We ran r2SCAN meta-GGA on orthorhombic LuHf2Rh2Sb3 [Imm2, no. 44] and found that its V/N is 23 Å³ per atom.
We ran r²SCAN+rVV10 on SrNiSi [Pnma] and found that its V/N is 22 Å³ per atom.
We ran r²SCAN+rVV10 on RaB2S4 [I4] and found that its V/N is 21 Å³ per atom.
We ran r2SCAN meta-GGA on SrCuGa [P-6m2] and found that its V/N is 24 Å³ per atom.
We ran r²SCAN+rVV10 on NaYZnSe3 [Cmcm] and found that its V/N is 24 Å³ per atom.
When Au4GaSn3Sb [R3m] is calculated with DFT (PBEsol), the V/N is 22 Å³ per atom.
Experimentally, CuTe (Pmmn) has a volume of 22.45 Å³/atom (diffraction). We ran r²SCAN+rVV10 on vulcanite CuTe [Pmmn] and found that its V/N is 23 Å³ per atom.
We ran r2SCAN meta-GGA on monoclinic Ca2ZnWO6 [P2_1/c, no. 14] and found that its V/N is 12 Å³ per atom.
When hexagonal aluminum diboride (AlB2) [P6/mmm, no. 191] is calculated with r2SCAN meta-GGA, the V/N is 8 Å³ per atom.
When orthorhombic HfReTc [Imma, no. 74] is calculated with r2SCAN meta-GGA, the V/N is 17 Å³ per atom.
When rhombohedral AgMo6Se8 [R-3, no. 148] is calculated with r2SCAN meta-GGA, the V/N is 21 Å³ per atom.
When Nb3Te4 (P63/m) is measured, the volume is 25.69 Å³/atom (diffraction). We ran DFT (PBEsol) on cubic Nb3Te4 [Pm-3m, no. 221] and found that its V/N is 25 Å³ per atom.
When TbMn2Si2 [I4/mmm] is calculated with DFT (PBEsol), the V/N is 15 Å³ per atom.
When orthorhombic thallium(I) arsenate (Tl3AsO4) [Imm2, no. 44] is calculated with r2SCAN meta-GGA, the V/N is 20 Å³ per atom.
We ran r2SCAN meta-GGA on orthorhombic Ba2CuIrN2 [Pmmm, no. 47] and found that its V/N is 20 Å³ per atom.
We ran r2SCAN meta-GGA on tetragonal Rb2LiTeBr [P4/nmm, no. 129] and found that its V/N is 37 Å³ per atom.
Experiment gives RbCO2N6 (P-1) a volume of 13.90 Å³/atom (173 K, diffraction). We ran r²SCAN+rVV10 on RbCO2N6 [P-1] and found that its V/N is 13 Å³ per atom.
We ran r²SCAN+rVV10 on hexagonal gallium monoxide (GaO) [P6_3/mmc, no. 194] and found that its V/N is 13 Å³ per atom.
We ran r²SCAN+D4 on LuOCl [R-3m] and found that its V/N is 18 Å³ per atom.
We ran r²SCAN+rVV10 on tetragonal LaHTe [P4/nmm, no. 129] and found that its V/N is 22 Å³ per atom.
When SrMgSn (Pnma) is measured, the volume is 29.35 Å³/atom (diffraction). When SrMgSn [Pnma] is calculated with r²SCAN+rVV10, the V/N is 29 Å³ per atom.
When Cs2Mg4In2P3 [I4/mmm] is calculated with DFT-LDA, the V/N is 28 Å³ per atom.
When K5Li5Sb2 [P3m1] is calculated with r2SCAN meta-GGA, the V/N is 40 Å³ per atom.
When tetragonal Ca2Y5As5 [I4/mmm, no. 139] is calculated with r2SCAN meta-GGA, the V/N is 28 Å³ per atom.
We ran r²SCAN+rVV10 on orthorhombic Ta3WBC3 [Cmcm, no. 63] and found that its V/N is 11 Å³ per atom.
Experimentally, InSb (F-43m) has a volume of 34.12 Å³/atom (diffraction). We ran r²SCAN+rVV10 on beta-tin-type indium(III) antimonide and found that its V/N is 27 Å³ per atom.
We ran r2SCAN meta-GGA on CuInGe2P4 [Pc] and found that its V/N is 21 Å³ per atom.
When tetragonal Ba4PtP2 [P4/mmm, no. 123] is calculated with DFT (PBEsol), the V/N is 32 Å³ per atom.
We ran r²SCAN+rVV10 on orthorhombic ordered Hf0.5Ti0.5Cl2 [Pmmn, no. 59] and found that its V/N is 20 Å³ per atom.
When MgGaCl3 [R3m] is calculated with r²SCAN+rVV10, the V/N is 24 Å³ per atom.
We ran r2SCAN meta-GGA on monoclinic TaNiPt2 [P2_1, no. 4] and found that its V/N is 15 Å³ per atom.
When tetragonal CsPb2Nb3O10 [P4/mmm, no. 123] is calculated with r2SCAN meta-GGA, the V/N is 15 Å³ per atom.